Computed values

Compound	Space group	System	Functional	Volume per atom [Å³/atom]	lab value
orthorhombic Fe2CoCu	#63	-	PET-OMat-S (machine-learned potential)	11.5	-
trigonal InGaPSb	#156	+1% (0001) biaxial strain	PBEsol	27.4	-
TiSiO4	R-3m	-	rigid-ion Morse (force field)	20.0	-
trigonal NbSi4C3Ge2	#156	-	GFN1-xTB (tight binding)	14.5	-
mitrofanovite Pt3Te4	#166	+1% (0001) biaxial strain	r²SCAN+rVV10	24.0	unstrained Pt3Te4 (R-3m): volume 23.21 Å³/atom (diffraction)
Pb2MoO5	C2/m	+3% uniaxial strain along [100]	PET-MAD-S 1.6 (machine-learned potential)	17.7	unstrained Pb2MoO5 (C2/m): volume 16.98 Å³/atom (diffraction)
rhombohedral LiAgSbNi3O8	#160	-	PET-OMat-S (machine-learned potential)	11.5	-
hexagonal LiZnSb	P63mc	at 3 GPa	PBE	19.6	-
TiHfGe2	P-6m2	-	LDA	16.8	-
CuAu-ordered In0.5Ga0.5Sb	#115	-	MACE-MPA-0 (machine-learned potential)	32.9	-
Pb2Ga	I4/mmm	-	PBEsol	26.1	-
half-Heusler ScAuSn	#216	-	RPBE	23.5	volume 22.04 Å³/atom (diffraction)